Computed values

PET-OMat-S (machine-learned potential) run on Mg3Sb2 (Pn-3m) finished: volume = 29.8 Å³/atom; vs measured: Mg3Sb2 (P-3m1): volume = 26.18 Å³/atom (diffraction)
GGA-PBE run on NaLiS₂ (P3m1, no. 156), (0001) biaxial strain, ε = +1% finished: volume = 20.2 Å³/atom
HSE06@PBE run on Rb₄SeS₄ (P-43m, no. 215) finished: calculated band gap = 1.87 eV
GGA-PBE run on tetragonal W₅Si₃, uniaxial strain ε = +2% along [001] finished: density of states within about 0.4 eV of the Fermi level = 0.576 states/eV per atom
PBE+D3(BJ) run on VSnS4 (P2/m), +1.5% biaxial strain in the (100) plane, other dimensions held (remark: not the ground state) finished: net moment = 0.00 μB/atom
GGA-PBEsol run on trigonal Te (P3121), -1.2% uniaxial strain along [1-100] finished: lattice constant a = 4.262 Å, lattice constant c = 5.971 Å, density = 6.719 g/cm³, mean distance to the nearest neighbour = 2.905 Å, shortest distance from Te to its first shell of neighbours = 2.905 Å, longest distance from Te to its first shell of neighbours = 2.908 Å; vs measured: unstrained Te (hexagonal, P3121): a = 4.45, c = 5.9 Å; unstrained Te (metallic, P3121): density = 6.25 g/cm³ (293 K)
r²SCAN run on zhangpeishanite (BaFCl) finished: melting point = 1196 K; vs measured: melting point = 1281 K (PbFCl type)
GGA-PBE run on NbWAl₁₀ (P312, no. 149), (0001) biaxial strain, ε = -1.5% finished: lattice constant a = 4.882 Å, lattice constant c = 9.041 Å, density = 4.863 g/cm³, mean distance to the nearest neighbour = 2.774 Å, shortest distance from Nb to its first shell of neighbours = 2.804 Å, longest distance from Nb to its first shell of neighbours = 2.819 Å
GFN1-xTB (tight binding) run on Mo2S3Se (Imm2) (remark: doubtful: it relaxed to a cell whose proportions differ from the given one's by over 8%) finished: volume = 18.5 Å³/atom
GGA-PBEsol run on SrLa (Cmmm, no. 65) finished: lattice constant a = 4.153 Å, lattice constant b = 6.183 Å, lattice constant c = 6.460 Å, density = 4.535 g/cm³, mean distance to the nearest neighbour = 3.724 Å, shortest distance from La to another atom = 3.724 Å
GW (G₀W₀@PBE) run on Li₄SrSe₂I₂ (P4/mmm, no. 123) finished: calculated band gap = 3.86 eV
WC run on Y₂O₃ (R-3c, no. 167), -2.4% equibiaxial strain in (11-20), other strain components zero (remark: doubtful) finished: hole mass (harmonic mean over directions) = 1.637 m_e